{"compound": "Hf2PdNi3Al2", "space_group": "P3m1", "method": "r2SCAN meta-GGA", "mean atomic volume [Å³/atom]": 14.8}
{"compound": "TlAlF6", "space_group": "R-3", "method": "SevenNet-0 (machine-learned potential)", "mean atomic volume [Å³/atom]": 13.7}
{"compound": "V2PdSi2", "space_group": "P4/mbm", "system": "-1.5% biaxial strain in the (001) plane", "method": "PET-OMat-S (machine-learned potential)", "mean atomic volume [Å³/atom]": 13.5}
{"compound": "MgAl2Se2S2", "space_group": "P-4", "method": "HSE06 hybrid DFT", "mean atomic volume [Å³/atom]": 23.8}
{"compound": "IrIn4", "space_group": "Im-3m", "method": "HSE06 hybrid DFT", "mean atomic volume [Å³/atom]": 24.2}
{"compound": "Fe3PtNi4", "space_group": "Pmmm", "system": "-1% uniaxial strain along [100]", "method": "PET-OMat-S (machine-learned potential)", "mean atomic volume [Å³/atom]": 11.8}
{"compound": "HfTiPd2Ni2Al2", "space_group": "Pmn21", "system": "-2% biaxial strain in the (001) plane", "method": "DFT (PBEsol)", "mean atomic volume [Å³/atom]": 14.2}
{"compound": "BaNiO3", "space_group": "P63mc", "system": "-1% biaxial strain in the (10-10) plane", "method": "DFT (PBEsol)", "mean atomic volume [Å³/atom]": 12.8, "experimental value": "unstrained BaNiO3 (P63mc): volume 13.20 Å³/atom (diffraction)"}
{"compound": "Hf3Ti2In3", "space_group": "Immm", "method": "PET-MAD-S 1.6 (machine-learned potential)", "mean atomic volume [Å³/atom]": 20.4}
{"compound": "Co2Pt2Ni3Al7", "space_group": "P4/mmm", "system": "-2% biaxial strain in the (001) plane", "method": "SevenNet-0 (machine-learned potential)", "mean atomic volume [Å³/atom]": 12.6}
{"compound": "K4CuBr5", "space_group": "R3m", "method": "DFT-LDA", "remark": "doubtful: it relaxed to a cell whose proportions differ from the given one's by over 8%", "mean atomic volume [Å³/atom]": 35.2}
{"compound": "MoRh6Sn", "space_group": "P4/mmm", "method": "r2SCAN meta-GGA", "mean atomic volume [Å³/atom]": 14.6}
{"compound": "C6H10S2", "space_group": "P21/c", "system": "+1.5% biaxial strain in the (001) plane", "method": "PET-OMAD-S+D3(BJ) (machine-learned potential)", "mean atomic volume [Å³/atom]": 9.9}
{"compound": "Sc2CuIn3", "space_group": "P3m1", "method": "r2SCAN meta-GGA", "mean atomic volume [Å³/atom]": 21.4}
{"compound": "C4H12Br6O4Ta2", "space_group": "P-1", "system": "-3% biaxial strain in the (001) plane", "method": "r²SCAN+D3(BJ)", "mean atomic volume [Å³/atom]": 14.0, "experimental value": "unstrained C4H12Br6O4Ta2 (P-1): volume 14.38 Å³/atom (100 K, diffraction)"}
{"compound": "KAu3S2", "space_group": "R-3m", "method": "DFT (PBEsol)", "mean atomic volume [Å³/atom]": 21.0}
{"compound": "CsRbO2", "space_group": "C2", "system": "C2 order with 62% unlike pairs", "method": "HSE06 hybrid DFT", "mean atomic volume [Å³/atom]": 24.6}
{"compound": "Zr9Pd11", "space_group": "I4/m", "method": "DFT (PBEsol)", "mean atomic volume [Å³/atom]": 17.9}
{"compound": "VW2MoSe8", "space_group": "Imm2", "method": "rev-vdW-DF2", "mean atomic volume [Å³/atom]": 20.3}
{"compound": "CrIrTe", "space_group": "Cmcm", "system": "at 2 GPa", "method": "r²SCAN+D3(BJ)", "mean atomic volume [Å³/atom]": 19.2}
{"compound": "TiZr7", "space_group": "Immm", "method": "MACE-MPA-0 (machine-learned potential)", "mean atomic volume [Å³/atom]": 22.5}
{"compound": "cubic spinel ZnGa2O4", "method": "AM05", "mean atomic volume [Å³/atom]": 10.4}
{"compound": "Lu2Si2O7", "space_group": "C2/m", "system": "at 3 GPa", "method": "PET-OMat-S (machine-learned potential)", "mean atomic volume [Å³/atom]": 12.4, "experimental value": "Lu2Si2O7 (C2/m) at ambient pressure: volume 12.51 Å³/atom (293 K, diffraction)"}
{"compound": "Lu6Te2S", "space_group": "C2/m", "method": "DFT (PBEsol)", "mean atomic volume [Å³/atom]": 26.5}
{"compound": "Np", "space_group": "P4/nmm", "system": "+2.4% biaxial strain in the (001) plane", "method": "SevenNet-l3i5 (machine-learned potential)", "mean atomic volume [Å³/atom]": 18.6, "experimental value": "unstrained Np (Pnma): volume 19.22 Å³/atom (diffraction)"}
{"compound": "InGa4N2As3", "space_group": "R3m", "method": "DFT (PBEsol)", "mean atomic volume [Å³/atom]": 18.8}
{"compound": "UIr2Ge2", "space_group": "I4/mmm", "method": "HSE06 hybrid DFT", "remark": "not the ground state; doubtful", "mean atomic volume [Å³/atom]": 18.0}
{"compound": "Ga2Al3B3As8", "space_group": "P-6m2", "method": "MACE-MPA-0+D3(BJ) (machine-learned potential)", "mean atomic volume [Å³/atom]": 20.5}
{"compound": "BaSrH2Br4", "space_group": "P1", "system": "P1 order with 67% unlike pairs", "method": "r2SCAN meta-GGA", "mean atomic volume [Å³/atom]": 28.5}
{"compound": "CdI2-type SiS2", "space_group": "P-3m1", "method": "MACE-MPA-0+D3(BJ) (machine-learned potential)", "mean atomic volume [Å³/atom]": 18.1, "experimental value": "SiS2 (I-42d): volume 21.34 Å³/atom (diffraction)"}
{"compound": "MoB", "space_group": "I41/amd", "system": "at 2 GPa", "method": "DFT-LDA", "mean atomic volume [Å³/atom]": 9.9, "experimental value": "MoB (I41/amd) at ambient pressure: volume 10.23 Å³/atom (diffraction)"}
{"compound": "Hf5ZrSe8", "space_group": "P1", "method": "PET-MAD-S 1.6 (machine-learned potential)", "mean atomic volume [Å³/atom]": 22.1}